Simulation summary

Ta8Ir (I4/mmm) | DFT (r2SCAN) | mass density 17.32 g/cm^3 | energy above the convex hull of competing phases 30 meV/atom | E_coh 8.08 eV/atom | density of states at the Fermi energy 0.86 per eV per atom
(012) ordered ZrI1.5Br0.5 surface (Pmn21) | DFT (r2SCAN) (remark: perhaps lowered by a distortion) | surface energy γ 0.16 J/m^2
βII-lithium orthovanadate | hybrid DFT (HSE06) | calculated band gap 5.75 eV [measured: optical gap = 3.87 eV (single crystal, UV-visible transmission edge)]
SrAl4O7 (C2/c) | G0W0 with spin-orbit coupling | calculated band gap 6.96 eV [measured: SrAl4O7 (C2/c): optical gap = 5.11 eV (powder, doped with 15% Dy3+, combustion synthesis, UV absorption)]
Ba2PbB6O12 (R-3c) | r2SCAN+rVV10 | shear modulus G 16 GPa | elastic modulus 44 GPa
Pt3Bi2Se2 (C2/m) | DFT (r2SCAN) | shear modulus G 15 GPa | elastic modulus 41 GPa
dolomite (calcium magnesium carbonate), ion: Mn2+, site: Ca | a hybrid's calculation of manganese's light (HSE06 ΔSCF on r2SCAN+U's structure, scaled to measurement) | luminescence energy of divalent manganese 2.174 eV
Y4SeS3 (P63/mmc) | DFT (r2SCAN) | cell volume per atom 21.9 Å3/atom
Ca3Pd2 (R-3) | DFT (r2SCAN) | B_0 41 GPa
corundum-type Mg4Nb2O9 | hybrid DFT (HSE06) | calculated direct band gap 5.27 eV | calculated E_g (with SOC) 5.24 eV
Zr6AuIn (Pm-3), (321) surface | DFT (r2SCAN) | surface energy γ 1.85 J/m^2
Sn2As2Se5 (P-3m1) | HSE06+D3 | cell volume per atom 23.2 Å3/atom
LaGdO2 (R-3m) | hybrid DFT (HSE06) | calculated band gap 0.00 eV
Cu3SI (P21) | DD-r2SCANH with spin-orbit coupling | calculated band gap 1.95 eV
CsHg5Cl11 (C2/m) | r2SCAN+rVV10 | magnetic moment per atom 0.00 μB/atom
Zn5TeS4 (R3m) | r2SCAN+rVV10 | mass density 4.61 g/cm^3 | energy above the convex hull of competing phases 54 meV/atom | E_coh 3.15 eV/atom
Mg2Ge3O8 (P63mc) | r2SCAN+rVV10 | mass density 4.95 g/cm^3 | energy above the convex hull of competing phases 55 meV/atom | E_coh 5.21 eV/atom
Hf3C2N (P-3m1), point defect Zn_{i} | DFT (r2SCAN) | binding energy for single-Zn insertion -7.25 eV | voltage for inserting one zinc atom -3.62 V | lattice volume expansion due to a single zinc interstitial 16.8 Å³ | change in total magnetic moment of the cell on adding one Zn atom 0.00 Bohr magnetons
RuAl3 (P42/mnm) | r2SCAN+rVV10 | shear modulus G 73 GPa | elastic modulus 184 GPa
AlB2-type LuB2 (P6/mmm), (0001) surface | DFT (r2SCAN) | E_vac − E_F 3.34 eV
(041) Rh2ZnB surface (Cmcm) | DFT (r2SCAN) | E_vac − E_F 4.42 eV
Ca2TiO4 (Fd-3m) | DFT (r2SCAN) | energy cost of the most favourable interchange of two atoms of different species 1.70 eV
ScIrO4 (P21/c) | DFT (r2SCAN) | mass density 7.46 g/cm^3 | energy above the convex hull of competing phases 29 meV/atom | E_coh 5.81 eV/atom
ThCr2Si2-type LaCo2Si2 (I4/mmm) | DFT (r2SCAN) | crystal elongation from the Wulff construction 1 | degree of flatness of the equilibrium particle shape 1.38 | mean specific surface energy of the Wulff polyhedron 1.51 J/m^2 | formation energy of a 5 nm nanoparticle -0.453 eV/atom